Computed values

compound, space group, experiment, method, remark, result
ordered Rb₂Ge₀.₅Si₀.₅Se₃, Cm, -, r2SCAN+rVV10, -, hole effective mass along b 1.6 m_e; m_h at 2° to the (001) plane normal 2.0 m_e; m* of holes at 2° from the a-axis 4.4 m_e
CsO₈S₂V, P3̄, -, r2SCAN+U, -, ab-plane effective electron mass 4.4 m_e
Y4ZrIr5, P4/mmm, -, DFT-r2SCAN, -, λ_dip (reflectance) 450 nm; reflectivity at the dip 33 %
Br₆Cl₂FeLi₆, I4/mmm, -, r2SCAN+U shifted to the HSE06 gap, -, direct optical absorption onset E_onset at 10 μm⁻¹ 5.25 eV; direct absorption coefficient at 589 nm 0.00 per μm; theoretical maximum power conversion efficiency of a 0.5 μm thick solar cell from direct absorption 0.0 %
CaGaPdSr, Amm2, -, DFT-r2SCAN, -, Pd–Ga nearest-neighbor distance 2.53 angstrom; Ca–Pd nearest-neighbor distance 3.03 angstrom; Sr–Ga nearest-neighbor distance 3.24 angstrom
Ag₃GaIn₈, Pm3̄m, -, DFT-r2SCAN, -, modulus of rigidity (G) 14.7 GPa; elastic modulus (E) 40.3 GPa; Poisson's ratio 0.37; ρ_calc 7.47 g/cm³; B 52.6 GPa; elastic anisotropy (universal index) 0.13
Cl₅InU, C2/c, -, r2SCAN+U shifted to the HSE06 gap, -, n(589 nm) at 9° from c 1.80; refractive index at 589 nm for light polarized along b 1.88; refractive index at 589 nm nearly normal to the bc plane 1.91
CuErS₃Sr, Cmcm, -, DFT-r2SCAN, 4f levels left out, calculated E_g (direct) 1.73 eV
Li2MnGeCl6, R3, -, r2SCAN+U, -, mean atoms-in-molecules (AIM) basin volume for Li 3.7 Å³; mean atoms-in-molecules (AIM) basin volume for Mn 11.5 Å³; mean atoms-in-molecules (AIM) basin volume for Ge 16.5 Å³; mean atoms-in-molecules (AIM) basin volume for Cl 29.7 Å³
In₄NiRuSr₂, Amm2, -, DFT-r2SCAN, -, "ħω_p (intraband, unscreened) 3.77 eV; lowest bare plasma energy over all polarisations 2.56 eV; energy of the lowest plasmon mode 11.70 eV; plasmonic FOM (−Re ε/Im ε) at 633 nm 0.16; solar absorptivity of the opaque material 42 %; visible light transmittance of a 10 nm film 36 %"
Ag₃In₂La₄, C2/m, -, DFT-r2SCAN, -, lanthanum 5d occupation number per atom 2.2; mean energy of the filled lanthanum 5d states measured from the Fermi level -1.78 eV; lanthanum 4f occupation number per atom 0.1; mean energy of the filled lanthanum 4f states measured from the Fermi level -1.37 eV; silver 4d occupation number per atom 9.7; mean energy of the filled silver 4d states measured from the Fermi level -5.10 eV
Ba₂CrO₄, P2₁/m, Ba2CrO4 (Pna21): volume 16.76 Å³/atom (diffraction), r2SCAN+U, -, volume per atom 17 Å^3/atom